1T-NbTe2 in P-3m1 / r2SCAN+D3(BJ) / mean atomic volume: 27 Å³/atom; vs experiment: NbTe2 (C2/m): volume 26.20 Å³/atom (diffraction)
aluminium vanadate (AlVO4) in F-43m, cubic / LDA+U / effective mass of electrons: 3.32 m0
MgAgF4 in I4/mcm, tetragonal / PET-MAD-S 1.6 (machine-learned potential) / lowest zone-center optical phonon frequency (negative if imaginary): -41.66 cm-1
Nb3Mo4Cu in I4/mmm, tetragonal / PBEsol / second-order elastic constant C33: 305.3 GPa / second-order elastic constant C44: 55.40 GPa / νH: 0.370 / polycrystalline P-wave velocity: 5.630 km s⁻¹ / transverse acoustic velocity vT in polycrystalline form: 2.556 km s⁻¹ / elastic Debye temperature θD: 342.4 K
Al5P2As2Sb in Imm2, orthorhombic, pressure: 4 GPa / M06-2X / calculated bandgap: 3.6 eV
InGa3AsSb3 in R3m, rhombohedral, (0001) plane strained biaxially by -4.5% / PBEsol / lowest zone-center optical phonon frequency (negative if imaginary): 26.79 cm-1
Ba6CoNi2Ge3 in Cm, monoclinic / LDA (remark: doubtful: it includes the strain energy of another functional's geometry) / ΔEf: -0.4 eV atom⁻¹
Sc3CoIn2 in P4/mmm, tetragonal / PBEsol / average DOS within approximately ±0.2 eV of the Fermi level: 0.529 states/eV per atom / DOS spin polarization near EF: -2.66 % / maximum local spin moment: 0.838 μ_B
Ta2Mo3Ni in R-3m, rhombohedral / PBEsol / ΔEf: 0.0 eV atom⁻¹
NiFe5 in P2/m / EAM (force field) / bulk modulus: 123 GPa
TaVNi2Al2 in P-4m2, tetragonal / r²SCAN (remark: without LO-TO splitting) / ω_max(Γ): 372 cm-1
CaTi2O4-type magnesium aluminate, uniaxial [100] strain of +0.75% / r²SCAN (remark: without LO-TO splitting) / ω_max(Γ): 807 cm-1; vs experiment: unstrained MgAl2O4 (cubic spinel, Fd-3m): highest zone-centre phonon 768 cm⁻¹ (single crystal, confocal Raman)
Bi2TaNbO8 in P2 / r²SCAN / lattice parameter along the a axis: 5.269 angstrom / lattice constant b: 5.650 angstrom / lattice parameter c: 5.385 angstrom / ρ: 8.546 g/cc / mean distance to the closest neighbouring atom: 2.002 angstrom / β (conventional cell): 96.39 degrees
Ti3Ni2Ag3 in P-62m / MACE-MPA-0 (machine-learned potential) / Hill-averaged shear modulus GH: 37.73 GPa / modulus of elasticity (Hill average): 101.9 GPa / second-order elastic constant C11: 180.0 GPa / second-order elastic constant C12: 85.48 GPa / second-order elastic constant C13: 87.56 GPa / second-order elastic constant C33: 145.5 GPa
SrZnAsH in P3m1 / r²SCAN / lattice parameter along the a axis: 4.212 angstrom / lattice parameter c: 4.841 angstrom / ρ: 5.111 g/cc / mean distance to the closest neighbouring atom: 2.098 angstrom
PbRhCl6 in R-3m / MS0 / ΔEf: -0.8 eV atom⁻¹